Calculated properties

Task: estimate the r2SCAN+rVV10, averaged at 300 K result for monoclinic Sr3Mn4Hg2P6 (space group C2/m, #12).
Answer: mean hole mass 1.22 mₑ

Task: estimate the r2SCAN, with a core hole result for tetragonal PdPt2Si6 (space group I4/mmm, #139) (element: Pt).
Answer: mean Pt 4f7/2 binding energy with a core hole 73.82 eV and range of the Pt 4f7/2 binding energies over the sites 0.00 eV

Task: estimate the r²SCAN result for cubic LiNdHoIn (space group F-43m, #216).
Answer: volume 27.0 Å³ per atom

Q: What does r2SCAN+D4 give for monoclinic mercury(II) metavanadate (space group C2/m, #12)?
A: The energy of formation is -2.09 eV per atom.

Task: estimate the r²SCAN result for rhombohedral Sr3GeS4 (space group R3m, #160).
Answer: energy of formation -1.92 eV per atom

Task: estimate the r²SCAN result for tetragonal Ca2Sn5Sb (space group P4/mmm, #123).
Answer: share of sunlight that a flat surface absorbs 18 %, plasmonic quality −ε1/ε2 at 532 nm 2.06, reflectance at 532 nm 84 %, transmittance of daylight through a film 10 nm thick 19 %, contrast of the reflectance between polarisations at 532 nm 2 points and ratio of the second-greatest to the greatest of the three principal plasma energies 0.71

Task: estimate the at 0 K, r2SCAN result for Li2GeI4 (space group Fmm2).
Answer: largest clamped Pockels coefficient r 51.69 pm/V, largest clamped n³r 793.7 pm/V and clamped n³r over the permittivity along the field in the best direction 36.30 pm/V

Task: estimate the G0W0@r2SCAN result for monoclinic KH4ClF4 (space group C2, #5) (gap: G0W0, wavelength: 157, thickness: 500).
Answer: calculated band gap by G0W0 to which the spectrum is moved 10.44 eV

Task: estimate the HSE06 with spin-orbit coupling result for monoclinic Li2Hg2GeTe5 (space group C2, #5).
Answer: band gap with spin-orbit coupling in HSE06 1.12 eV, split-off energy of the valence edge in HSE06 0.902 eV, spin splitting at the valence edge in HSE06 22 meV, Rashba coefficient of the valence edge in HSE06 0.68 eV Å, share of the valence edge's spins on one axis in HSE06 97 % and overall share of the valence edge's spins on one axis in HSE06 88 %

Q: What does r²SCAN give for BaCdTlH (space group P4/nmm) (wavelength: 633, thickness: 10)?
A: The chroma C* is 8, the share of sunlight that a flat surface absorbs is 54 %, the share of daylight that a film 10 nm thick passes is 34 % and the width of the hyperbolic range of photon energy is 0.23 eV.

Task: estimate the r²SCAN result for rhombohedral Ni3Cu10Zn9Ga4 (space group R-3m, #166).
Answer: density 8.68 g/cm³, energy above competing phases 32 meV/atom, cohesive energy 3.14 eV/atom and states at Fermi level 0.25 per eV per atom

Q: What does r2SCAN+U give for double perovskite Sr2CrSbO6 (space group C2/m, #12)?
A: The density-of-states mass of the electrons is 0.72 mₑ, the electrons' least distance to the next band, among the states near their edge is 0.31 eV, the electron mass in the lightest direction is 0.68 mₑ, the electron mass in the heaviest direction is 0.76 mₑ, the electrons' distance to the next band at their edge is 0.34 eV and the density-of-states mass of the holes is 4.41 mₑ.

Task: estimate the GGA-PBEsol result for orthorhombic calcium diantimonide (space group Cmcm, #63).
Answer: density 5.80 g/cm³ and states at Fermi level 0.26 per eV per atom

Task: estimate the r2SCAN+rVV10 result for orthorhombic Pb2SeBr2 (space group Pnma, #62).
Answer: volume 30.4 Å³ per atom

Task: estimate the optB86b-vdW result for Hg2SnSe4 (space group I-4).
Answer: energy of formation -0.23 eV per atom

Q: What does HSE give for cubic distrontium silicide (space group Fm-3m, #225)?
A: The electronic permittivity is 8.98, the lowest optical vibration at Γ is 122 cm⁻¹ and the highest vibration at Γ, with the longitudinal shift is 243 cm⁻¹.

Q: What does HSE give for orthorhombic Ga4SnTeSe3 (space group Pnma, #62)?
A: The calculated least direct gap is 1.83 eV.

Experiment gives FeMo2S4 (Cc) an ordered moment of 3.16 μB (for Fe, at a low temperature, by neutron diffraction, on a powder).
Task: estimate the r²SCAN result for monoclinic FeMo2S4 (space group C2/c, #15).
Answer: largest atomic moment 3.18 μB, magnetisation 0.00 T and lead of parallel spins over the best other order -102 meV per magnetic atom

Q: What does rev-vdW-DF2 give for monoclinic niobium(V) oxytriiodide (space group C2, #5)?
A: The volume is 31.0 Å³ per atom.

Task: estimate the GGA-PBEsol result for rhombohedral RbAgCd4As2 (space group R-3m, #166).
Answer: phonon-limited resistivity at 300 K along the best direction 7.98 μΩ cm, ratio of the highest to the lowest resistivity by direction 77.32 and resistivity at 300 K of a square wire 8 nm wide 24.1 μΩ cm

Task: estimate the r²SCAN result for tetragonal Tl4GeO4 (space group I4_1/a, #88).
Answer: hole mass in the heaviest direction 1.50 mₑ, holes' distance to the next band at their edge 0.89 eV, electrons' least distance to the next band, among the states near their edge 0.05 eV, holes' least distance to the next band, among the states near their edge 0.53 eV, distance from the electrons' edge to the other spin's 0.00 eV and distance from the holes' edge to the other spin's 0.00 eV

Task: estimate the r²SCAN result for Pr4Sc5Rh7O24 (space group P21/c).
Answer: electronic permittivity 7.89, lowest optical vibration 27 cm⁻¹, highest vibration at Γ, with the longitudinal shift 749 cm⁻¹, largest principal Born charge of Sc 6.02 e and largest principal refractive index 2.93

Task: estimate the r2SCAN, of the electrons alone result for monoclinic NaLiWO4 (space group Cc, #9).
Answer: refractive index 1.584 and birefringence 0.014

Q: What does r²SCAN give for rhombohedral CsPt3Pb4 (space group R-3m, #166)?
A: The volume is 32.4 Å³ per atom.

Measurements on MoN (phase not stated) find a formation enthalpy of -17 kcal/mol, or -0.369 eV/atom.
Q: What does r²SCAN give for cubic molybdenum mononitride (space group Pm-3m, #221)?
A: The energy of formation is -0.44 eV per atom.

Q: What does DD-RSH-CAM with spin-orbit coupling give for tetragonal RbCaSb (space group P4/nmm, #129)?
A: The calculated band gap is 2.65 eV.

Task: estimate the HSE result for monoclinic TlSnIF2 (space group Cm, #8).
Answer: band gap by HSE06 3.15 eV

Q: What does r2SCAN with spin-orbit coupling give for Li2LaSbTe4 (space group C2)?
A: The spin splitting at the valence edge in r2SCAN is 161 meV, the Rashba coefficient of the valence edge in r2SCAN is 1.25 eV Å, the share of the valence edge's spins on one axis in r2SCAN is 88 %, the overall share of the valence edge's spins on one axis in r2SCAN is 87 % and the spin splitting at the conduction edge in r2SCAN is 100 meV.

Q: What does HSE give for monoclinic Cs2AgAuI4 (space group Cm, #8)?
A: The calculated least direct gap is 3.33 eV and the calculated band gap with spin-orbit coupling is 3.07 eV.

Q: What does r²SCAN give for rhombohedral Ti4RhC3 (space group R-3m, #166)?
A: The net moment is 0.00 μB per atom.

In the lab, Na2BaSnS4 (I-42d) shows a density of 3.498 g/cm³ (tetragonal, single crystal, calculated from X-ray cell).
Q: What does r²SCAN give for tetragonal Na2BaSnS4 (space group I-42d, #122)?
A: The density is 3.48 g/cm³, the energy above competing phases is -22 meV/atom and the cohesive energy is 3.81 eV/atom.

Q: What does r²SCAN give for orthorhombic NiSi3P3 (space group Imm2, #44)?
A: The energy of formation is -0.26 eV per atom.